Formula; Symmetry; System; Method; Remark; Result; observed
(310) monoclinic CuC₆O₄N₆H₄ surface; #12; -; r2SCAN+rVV10; -; surface energy σ 0.3 J m⁻²; -
(001) tetragonal lutetium copper silicide LuCu₂Si₂ surface; #139; slab: large; RPBE; -; DFT (RPBE) adsorption energy for H* -0.229 eV; -
orthorhombic ZnGaON; #29; -; DFT (r2SCAN); -; magnetization M 0.0 Bohr magnetons per atom; -
orthorhombic BiInO₃ (bismuth indate); #33; -; DFT (r2SCAN); with spin-orbit coupling; energy relative to competing phases 33 meV per atom; -
cubic Zr-Rh-Cd compound ZrRh₂Cd; #225; -; DFT (r2SCAN); -; "mass density 10.21 g cm⁻³; energy relative to competing phases -57 meV per atom; E_coh per atom 5.11 eV per atom; D(EF) 0.25 per eV per atom"; -
cubic cadmium zinc selenide Cd₃ZnSe₄; #215; -; DFT (r2SCAN); -; "G 18 GPa; tensile modulus 48 GPa"; -
(101̄) monoclinic tin telluride Sn₅Te₆ surface; #12; slab: large; the study of adsorption in HSE06+D4 (starting from r2SCAN's structures); -; energy change on hydrogen adsorption using the HSE06 hybrid functional with Grimme's D4 dispersion 0.03 eV; -
Ag5Au4Zn2; C2/m; -; DFT (r2SCAN); -; bulk modulus K 123 GPa; -
tetragonal Nb-Pt compound NbPt₈; #139; -; DFT (r2SCAN); -; formation energy from the elements -0.4 eV per atom; -
tetragonal CuAuInAlTe₄; #82; -; HSE06+D3; -; magnetization M 0.0 Bohr magnetons per atom; -
NiIrSi; Pnma; -; DFT (r2SCAN); -; bulk modulus K 270 GPa; -
orthorhombic sodium indium telluride NaInTe₂; #72; -; hybrid DFT (HSE06); -; cell volume per atom 32 Å³/atom; NaInTe2 (I4/mcm): volume = 31.53 Å³/atom (diffraction)
monoclinic magnesium niobium nitride Mg₂NbN₃; #12; -; DFT (r2SCAN); -; formation energy from the elements -1.2 eV per atom; -
LaCu3Ru4O12; Im-3; -; DFT (r2SCAN); -; formation energy from the elements -1.4 eV per atom; -
tetragonal AgCu₂PSe₄; #121; -; hybrid DFT (HSE06); -; computed Eg 1.4 eV; -
monoclinic SnSi₂O₆; #15; point defect Agᵢ; the study of a defect (r2SCAN, against HSE06's band edges, with one trapped carrier's self-interaction removed); -; "mid-gap defect formation energy in the most favourable chemical-potential limit 0.55 eV; E_f(Ag_i) at EF = E_VBM + Eg/2 with μ_Ag at its elemental value 0.55 eV"; -
hexagonal Nb-Fe-Ga compound Nb₂Fe₃Ga; #194; -; DFT (r2SCAN); -; "G 87 GPa; tensile modulus 221 GPa"; -
monoclinic InNbO₄ (indium niobate); #13; -; HSE06 with spin-orbit coupling where it matters, over all directions; -; effective mass of electrons 1.34 mₑ; -
Ca2Pd3Au; R-3m; -; DFT (r2SCAN); -; magnetization M 0.0 Bohr magnetons per atom; -
rhombohedral Ge₂Te₃; #166; -; r2SCAN+rVV10; -; magnetization M 0.0 Bohr magnetons per atom; -
orthorhombic barium thulium gallium selenide Ba₂TmGaSe₅; #36; -; DFT (r2SCAN); -; cell volume per atom 29 Å³/atom; -
MnP-type palladium monosilicide; #62; Pb at infinite dilution; DFT (r2SCAN); -; "solution energy of Pb relative to its pure element 1.35 eV; enthalpy of solution of Pb at saturation 1.35 eV; V(cell with one Pb solute) − V(pristine cell) 12.3 Å3"; -
(102) tetragonal magnesium zinc telluride Mg₃ZnTe₄ surface; #121; slab: large; the study of adsorption in HSE06 (starting from r2SCAN's structures); -; HSE06 adsorption energy of CO -0.37 eV; -
trigonal cadmium hafnium chloride CdHfCl₆; #163; -; the RPA on parting layers (on PBEsol's orbitals, with r2SCAN+rVV10's spacing and relaxation); -; RPA exfoliation energy 9.9 meV/Å^2; -
(010) B33 nitinol surface; #63; -; RPBE; -; DFT (RPBE) adsorption energy for N* -1.30 eV; -
hexagonal Sm-Au-Pb compound SmAuPb; #194; -; DFT (r2SCAN); -; cell volume per atom 26 Å³/atom; -
hexagonal Hf₃Os₃GeSb₂; #189; -; DFT (r2SCAN); -; magnetization M 0.0 Bohr magnetons per atom; -
KBi5Nb4O18; Cm; -; hybrid DFT (HSE06); -; magnetization M 0.0 Bohr magnetons per atom; -
InAl2P3; Cc; -; hybrid DFT (HSE06); -; computed minimum direct band gap 2.51 eV; -
(001) post-perovskite magnesium metagermanate surface; #63; atoms: as cut; r2SCAN+rVV10; from the mean of two faces 2.4 eV apart; "semilocal ionisation potential IP = E_vac − EV 5.87 eV; electron affinity Eea calculated with a semilocal XC functional 2.19 eV"; -
rhombohedral Pt-Ag compound PtAg₆; #166; compare: mixture; RPBE; -; "volume calculated with the RPBE functional 18.25 Å³/atom; ΔEf (RPBE) 0.036 eV per atom"; -
HoMgNi; Cmcm; -; RPA on RPBE's orbitals, for r2SCAN's lowest face; -; RPA surface energy 0.83 J m⁻²; -